HSEsol predicts that the (010) face of CsRb2LaF6 (C2/m, no. 12) (10.5 Å thick film) has a calculated direct band gap of 6.761 eV.

HSE06 gives the (110) face of Ca2AuBi (Fm-3m, no. 225) (5.3 Å thick film) a calculated direct band gap of 0.757 eV.

PBEsol gives La2NSeF (C2/m, no. 12) a calculated direct band gap of 2.284 eV.

HSEsol predicts that AuCoS2 (P2/c, no. 13) has a calculated direct band gap of 0.730 eV.

HSE06+D3 predicts that a sheet of diarsenic triselenide (As2Se3) (P-3m1, no. 164) (2 monolayers) has a calculated direct band gap of 1.210 eV and a harmonic mean of the directional hole effective masses of 0.552 m_e. In the lab, bulk As2Se3 (phase not stated) shows a smallest direct gap of 2.2 eV (single crystal, optical absorption and photoconduction).

HSE12s gives the (001) face of KLiCu2Br4 (I222, no. 23) (12.5 Å thick film) a calculated direct band gap of 3.909 eV.

r2SCAN gives the (11-20) surface of CdGaAsS (R3m) (12.1 Å film) a calculated direct band gap of 1.687 eV.

LDA gives Rb2PdBr4Cl2 (I4/mmm, no. 139) a calculated direct band gap of 0.654 eV.

HISS gives the (010) surface of HgZnS2 (Pna21) (15.9 Å film) a calculated direct band gap of 2.573 eV.

HSE06 gives the (001) face of lutetium orthoniobate (LuNbO4) (C2/m, no. 12) (13.5 Å thick film) a calculated direct band gap of 5.237 eV.

r2SCAN+rVV10 predicts that LaCN2F (P2_1/m, no. 11) has a calculated direct band gap of 3.642 eV.

r2SCAN predicts that the (010) surface of MgCdSSe (Cm) (6.3 Å film) has a calculated direct band gap of 2.820 eV.

GW (G0W0@r2SCAN) predicts that a sheet of MgTe (R-3m) (2 layers) has a calculated direct band gap of 4.689 eV. Experimentally, bulk MgTe (F-43m) has a band gap of 3.6 eV.

r2SCAN predicts that the (11-20) face of MgPbSSe (P-6m2, no. 187) (8.0 Å thick film) has a calculated direct band gap of 1.999 eV.

r2SCAN predicts that the (001) face of zirconium disulphide (ZrS2) (Fd-3m, no. 227) (5.1 Å thick film) has a calculated direct band gap of 1.741 eV.

HSE06+D3 predicts that a sheet of InGeTe3 (R-3) (1 layer) has a calculated direct band gap of 1.662 eV and a harmonic mean of the directional hole effective masses of 0.267 m_e.

HSEsol predicts that a sheet of Si2Se (Cmcm, no. 63) (3 monolayers) has a calculated direct band gap of 0.490 eV.

HSE12 predicts that the (100) face of SrSbO2Cl (Cmcm, no. 63) (8.5 Å thick film) has a calculated direct band gap of 3.119 eV.

HSE06 predicts that the (101) surface of LaRhAsF (P4/nmm) (7.3 Å film) has a calculated direct band gap of 0.818 eV.

HISS gives the (010) face of copper indium disulfide (CuInS2) (Pna2_1, no. 33) (7.7 Å thick film) a calculated direct band gap of 2.421 eV. As measured, bulk CuInS2 (I-42d) has a band gap of 1.5 eV (optical absorption and thermoreflectance).

HSE06 predicts that the (10-10) face of burnt lime (CaO) (P6_3/mmc, no. 194) (10.3 Å thick film) has a calculated direct band gap of 3.723 eV. As measured, bulk CaO (NaCl structure, Fm-3m) has a smallest direct gap of 6.88 eV (2 K, at X).

HSE06+D3 gives a sheet of ZrGeSeTe3 (Cmc2_1, no. 36) (2 monolayers) a calculated direct band gap of 1.421 eV.

HSE12 gives a sheet of SiP (R3m) (4 layers) a calculated direct band gap of 2.836 eV. Measurements on bulk SiP (Cmc21) find a band gap of 1.71 eV.

rVV10 gives a sheet of InGa2TeSe2 (Cm, no. 8) (2 monolayers) a calculated direct band gap of 0.760 eV.